Calculated properties

At the LDA level, C (Fd-3m) shows a K_0 of 466 GPa. In the lab, it shows a bulk modulus of 444.8 GPa (diamond, Brillouin scattering).
At the SevenNet-l3i5 (machine-learned potential) level, Ge2SiCN4O2 (P1, #1) shows a K_0 of 106 GPa.
According to MACE-MPA-0+D3(BJ) (machine-learned potential), ordered Na0.5Li0.5CaHSiO4 (P1, #1) has a K_0 of 77 GPa.
At the PET-OMAD-S (machine-learned potential) level, In3Al2GaSb6 (C2) shows a K_0 of 45 GPa.
According to GGA-PBE, LaScAs2O8 (I-4m2, #119) has a K_0 of 111 GPa.
At the SevenNet-l3i5 (machine-learned potential) level, ordered Hf1.5Zr0.5VRe3 (P3m1, #156) shows a K_0 of 232 GPa.
According to MACE-MPA-0+D3(BJ) (machine-learned potential), Ga3Al3As3SbP2 (P31m) has a K_0 of 82 GPa.
At the GFN1-xTB (tight binding) level, CuAu-ordered GaP0.5As0.5 (P-4m2, #115) shows a K_0 of 63 GPa.
At the PET-OMat-S (machine-learned potential) level, Ti6AlTlN2 (Fm-3m) shows a K_0 of 148 GPa.
According to Stillinger-Weber (force field), Zn6SeSTe4 (C222, #21) has a K_0 of 71 GPa.
According to GFN1-xTB (tight binding), ordered Ge0.375Si0.625 (Amm2, #38) has a K_0 of 79 GPa.
At the MACE-MPA-0 (machine-learned potential) level, ordered InGaMg0.5Cd0.5O4 (Cm, #8) shows a K_0 of 138 GPa.
At the EAM (force field) level, Co3Pt2Ni2 (I4/mmm, #139) shows a K_0 of 188 GPa.
At the PET-MAD-S 1.6 (machine-learned potential) level, ordered Al0.5Ga0.5BAs2 (P-42m, #111) shows a K_0 of 91 GPa.
At the GGA-PBEsol level, In5Al3AsPSb6 (Pm) shows a K_0 of 49 GPa.
At the GGA-PBEsol level, ordered MgSiAs0.5P1.5 (C2, #5) shows a K_0 of 72 GPa.
At the MACE-MPA-0 (machine-learned potential) level, BaCaAl2Ga6 (C222) shows a K_0 of 43 GPa.
According to PET-OMAD-S (machine-learned potential), Al4AsP3 (P-43m) has a K_0 of 78 GPa.
According to PET-OMat-S (machine-learned potential), InGaAl4B2P8 (Pm) has a K_0 of 89 GPa.
At the PET-MAD-S 1.6 (machine-learned potential) level, Li4PH (I4_1/a, #88) shows a K_0 of 28 GPa.
According to GGA-PBE, ordered AlP0.25As0.5Sb0.25 (R3m, #160) has a K_0 of 64 GPa.
At the PW91 level, Ge5C3 (P-43m, #215) shows a K_0 of 105 GPa.
At the GGA-PBEsol level, Ga6P3Sb2As (Pm, #6) shows a K_0 of 68 GPa.
At the r²SCAN level, Sc2YInO6 (R3, #146) shows a K_0 of 172 GPa.